LDA gives HoCoO3 [Pnma] a volume of 9.6 Å³/atom. In the lab, it shows a volume of 10.27 Å³/atom (diffraction).
r2SCAN+D4 gives MgAl2O4 spinel [Fd-3m, no. 227] a volume of 9.4 Å³/atom. In the lab, it shows a volume of 9.45 Å³/atom (diffraction).
revPBE gives cubic Lu2O3 a volume of 14.5 Å³/atom. Experiment gives it a volume of 14.04 Å³/atom (diffraction).
PET-OMat (a learned potential that was trained on PBE), at its own relaxed structure and not DFT's predicts that tetragonal U3Si has a volume of 19.1 Å³/atom. Measurements on it find a volume of 19.77 Å³/atom (diffraction).